[PBEsol] GeSiO₄ (Cmmm), at 6 GPa: lowest zone-centre optic mode frequency (negative when imaginary) = 172.7 cm^-1, mean electronic dielectric constant ε∞ = 3.825
[WC] PtTiS₂Se₂ (P3̄m1): electronic density of states near the Fermi level (within about 0.2 eV) = 0.238 states/eV per atom
[PBEsol] SiGe₅N₈ (I4̄), biaxially strained by +0.75% in the (001) plane: total energy per atom referenced to zero strain = 0.796 meV/atom, mean in-plane stress σ∥ (positive = tensile) = 1.893 GPa
[PBE] Ir₂FeTiB₂ (Amm2): cell parameter a = 2.930 Å, cell length b = 15.32 Å, length of lattice vector c = 8.840 Å
[LDA] tausonite (TiSrO₃), biaxially strained by +2% in the (001) plane: effective mass of electrons = 0.55 m0 [expt.: TiSrO3 (Pm-3m): electron mass = 1.8 mₑ (roughly, a density-of-states mass, at light doping, below 9 K, from the electronic specific heat, on Nb-doped single crystals)]
[PET-OMat-S+D3(BJ) (machine-learned potential)] Al₂Ga₅InP₈ (Cm): Debye characteristic temperature from elastic data = 413.2 K
[PBEsol] VSi₃C₄ (P3m1), at the lattice parameters of NbSi₃C₄: average nearest-neighbor distance = 1.927 Å, avg. NN distance at the V site (4 neighbors) = 1.994 Å
[r2SCAN] Al2B2N3Sb (P3m1), at 10 GPa: electronic density of states near the Fermi level (within about 0.2 eV) = 0.159 states/eV per atom
[r2SCAN] rock-salt ScN (Fm3̄m), at 20 GPa: calculated Eg (direct) = 1.125 eV [expt.: ScN (rock-salt, Fm-3m) at ambient pressure: smallest direct gap = 2.1 eV]
[LDA] InAgAsCl (P3m1), +2% (0001) biaxial strain, out-of-plane dimension fixed: lowest zone-centre optic mode frequency (negative when imaginary) = 27.73 cm^-1
[LDA] TaScO₄ (P4̄m2): cell parameter a = 3.462 Å, length of lattice vector c = 5.078 Å, theoretical density = 7.908 g/cc, average nearest-neighbor distance = 2.008 Å, shortest Sc–neighbor distance in the first coordination shell = 2.042 Å, longest Sc–X distance (X = first-shell neighbor) = 2.042 Å
[WC] Zn₂MgS₃ (P3m1): calculated Eg (direct) = 2.218 eV
[MACE-MPA-0 (machine-learned potential)] FeRuTa₂ (P4/mmm): elastic stiffness c44 = 78.52 GPa, Poisson's ratio (Voigt–Reuss–Hill average) = 0.369, vL (polycrystal) = 4.703 km/s, transverse elastic wave velocity in the polycrystal = 2.140 km/s, Debye characteristic temperature from elastic data = 290.8 K
[PBE] AlGaIn₂O₆ (P6̄m2), biaxially strained by -1% in the (0001) plane: lowest zone-centre optic mode frequency (negative when imaginary) = 85.13 cm^-1
[GFN1-xTB (tight binding)] W₄S₅Se₃ (Pm), biaxially strained by +2% in the (001) plane (remark: doubtful: it relaxed to a cell whose proportions differ from the given one's by over 8%): effective mass of electrons = 0.61 m0
[r2SCAN] MoNb₅C₃B₃ (P3m1), at 2.5 GPa: cell parameter a = 3.254 Å, length of lattice vector c = 15.00 Å, theoretical density = 7.592 g/cc, average nearest-neighbor distance = 2.199 Å, shortest B–neighbor distance in the first coordination shell = 2.047 Å, longest B–X distance (X = first-shell neighbor) = 2.644 Å
[PBEsol] Pb2HfNbO6 (P4/mmm), +2.4% biaxial strain in the (110) plane: cell parameter a = 5.790 Å, length of lattice vector c = 4.173 Å, theoretical density = 9.287 g/cc, average nearest-neighbor distance = 2.203 Å, shortest Hf–neighbor distance in the first coordination shell = 2.046 Å, longest Hf–X distance (X = first-shell neighbor) = 2.113 Å
[optB88-vdW] delta′-Ti₂N (I4₁/amd), biaxially strained by +1.5% in the (001) plane (remark: doubtful: it includes the strain energy of another functional's geometry): total energy per atom referenced to zero strain = -4.335 meV/atom
[PBE+D4] S (R-3m): electronic density of states near the Fermi level (within about 0.2 eV) = 0.443 states/eV per atom, mean Fermi velocity ⟨vF⟩ = 14.97 10⁵ m/s, total-energy difference E − E_Pm3̄m = -3.46 meV/atom
[revTPSS] TiZrBa₂O₆ (P4/mmm): harmonic average of the effective mass of holes over crystal directions = 1.211 m0
[PBEsol] NiTi₂ (Fd3̄m) (remark: doubtful: the cell may not be fully relaxed): cell parameter a = 11.14 Å, theoretical density = 5.931 g/cc, average nearest-neighbor distance = 2.504 Å, shortest Ni–neighbor distance in the first coordination shell = 2.448 Å, longest Ni–X distance (X = first-shell neighbor) = 2.861 Å [expt.: a = 11.31 Å (E9_3)]
[PBEsol] NiWMo2 (Cmm2), -0.8% uniaxial strain along [100]: cell volume per atom = 14.2 A^3/atom
[SevenNet-l3i5 (machine-learned potential)] ZrO2 (P42/nmc): total-energy difference E − E_Pbcn = -13.19 meV/atom
[PBE] Co₄GeSi₃ (R3), under uniaxial strain of +2% in the [112̄0] direction: length of lattice vector c = 7.777 Å, theoretical density = 7.132 g/cc, average nearest-neighbor distance = 2.335 Å, shortest Co–neighbor distance in the first coordination shell = 2.316 Å, longest Co–X distance (X = first-shell neighbor) = 2.835 Å, mean transverse normal strain = -0.535 %
[EAM (force field)] MoW₃ (P2/m), under uniaxial strain of +1.5% in the [100] direction: cell volume per atom = 16.0 A^3/atom
[PBE] Pb₂ZrBa₃O₉ (P4/mmm) (remark: doubtful): electronic density of states near the Fermi level (within about 0.4 eV) = 0.047 states/eV per atom
[r2SCAN] TaRuS4 (P21/c), at 5 GPa: longest Ta–X distance (X = first-shell neighbor) = 2.472 Å, volume strain εV = -3.256 %
[PBE] WTa₃Hf₂C₆ (C2): ΔHf = -0.66 eV/atom
[SevenNet-l3i5 (machine-learned potential)] TiSiO₄ (Cmmm): arithmetic mean of the Voigt and Reuss shear moduli = 134.2 GPa, E_Hill = 335.2 GPa
[r2SCAN] In₂Sc₃N₅ (R3̄m): lowest zone-centre optic mode frequency (negative when imaginary) = 85.72 cm^-1
[PBE+D3(BJ)] MoWS₄ (P6̄m2), +2% (0001) biaxial strain, out-of-plane dimension fixed: lowest zone-centre optic mode frequency (negative when imaginary) = 30.04 cm^-1
[PBEsol] CuCoTi₂ (P4/mmm), +1% (100) biaxial strain, out-of-plane dimension fixed: calculated bandgap energy = 0.00 eV